{"compound": "infinite-layer CaCuO2", "system": "O 1s level", "method": "HSE06", "binding energy E_B (E_VBM = 0) [eV]": 527.03}
{"compound": "CrBO3", "space_group": "No. 167", "system": "temperature: 300 K", "method": "r²SCAN+U", "median mean free path of heat carriers [nm]": 74, "median v_g of heat-carrying phonons [km/s]": 5.0, "median lifetime of heat-carrying phonons [ps]": 15}
{"compound": "MoN", "space_group": "P63/mmc", "method": "r²SCAN", "root-mean-square displacement of Mo along one axis at 298 K [Å]": 0.048, "root-mean-square displacement of N along one axis at 298 K [Å]": 0.058}
{"compound": "ZnBeS2", "space_group": "No. 31", "method": "r²SCAN", "ε_s": 8}
{"compound": "ordered Mg0.25Cd0.75Te", "space_group": "No. 38", "method": "r²SCAN+rVV10 and r²SCAN", "single-crystal elastic constant C11 [GPa]": 63.7, "single-crystal elastic constant C12 [GPa]": 25.3, "single-crystal elastic constant C13 [GPa]": 36.4, "single-crystal elastic constant C22 [GPa]": 63.2, "single-crystal elastic constant C23 [GPa]": 36.2, "single-crystal elastic constant C33 [GPa]": 51.9}
{"compound": "NdCrO3", "space_group": "No. 62", "system": "temperature: 300 K", "method": "r²SCAN+U", "median mean free path of heat carriers [nm]": 100, "median v_g of heat-carrying phonons [km/s]": 3.4, "median lifetime of heat-carrying phonons [ps]": 26}
{"compound": "WSe2", "space_group": "No. 187", "method": "r²SCAN+rVV10", "calculated min. direct gap (incl. SOC) [eV]": 1.38, "observed": "WSe2 (P63/mmc): smallest direct gap 1.62 eV (spectroscopic ellipsometry)"}
{"compound": "CdAl4Sb4S", "space_group": "No. 160", "system": "temperature: 300 K", "method": "r²SCAN+rVV10", "lattice contribution to the thermal conductivity parallel to a [W/(m·K)]": 15, "lattice thermal conductivity κ_l in the b direction [W/(m·K)]": 15, "κ_L along c [W/(m·K)]": 8.1}
{"compound": "Ba2FeUO6", "space_group": "No. 225", "system": "temperature: 300 K", "method": "r²SCAN+U", "frequency at which the normalised accumulated lattice thermal conductivity for 100 nm crystallites reaches 50% [cm-1]": 117, "frequency at which the normalised accumulated lattice thermal conductivity for 100 nm crystallites reaches 90% [cm-1]": 314}
{"compound": "hexagonal MnPtGa", "space_group": "No. 194", "method": "r²SCAN", "pressure derivative of the highest mode frequency [cm-1/GPa]": 4.2, "Grüneisen constant of the highest-frequency vibration": 2.42, "γ_min for phonon modes with ω ≥ 50 cm-1": -0.8, "bulk modulus B [GPa]": 146}
{"compound": "Ga(IO3)3", "space_group": "No. 173", "method": "r²SCAN", "root-mean-square displacement of Ga along one axis at 0 K [Å]": 0.040, "root-mean-square displacement of I along one axis at 0 K [Å]": 0.036, "root-mean-square displacement of O along one axis at 0 K [Å]": 0.063}
{"compound": "Mg3ZnTe4", "space_group": "P-43m", "method": "r²SCAN+rVV10", "average on-site force constant of Mg [N/m]": 83, "average on-site force constant of Zn [N/m]": 76, "average on-site force constant of Te [N/m]": 101}
{"compound": "AgZn2AlTe4", "space_group": "No. 121", "system": "temperature: 300 K", "method": "r²SCAN+rVV10", "lattice contribution to the thermal conductivity parallel to a [W/(m·K)]": 4.7, "lattice thermal conductivity κ_l in the b direction [W/(m·K)]": 4.7, "κ_L along c [W/(m·K)]": 4.0}
{"compound": "IrSbS", "space_group": "Pca21", "method": "r²SCAN", "highest longitudinal-optic (LO) polar mode frequency [cm-1]": 365}
{"compound": "C4H14CdCl4N2", "space_group": "No. 14", "system": "free carriers (electrons)", "method": "r²SCAN+SOC", "(PF/τ)_max (300 K) [×10¹⁰ W/(m K² s)]": 5.0, "(PF/τ)_max (600 K) [×10¹⁰ W/(m K² s)]": 12, "(PF/τ)_max (900 K) [×10¹⁰ W/(m K² s)]": 19}
{"compound": "V2Se9", "space_group": "No. 15", "method": "r²SCAN+rVV10", "remark": "without LO-TO splitting", "highest optical phonon frequency at Γ [cm-1]": 345}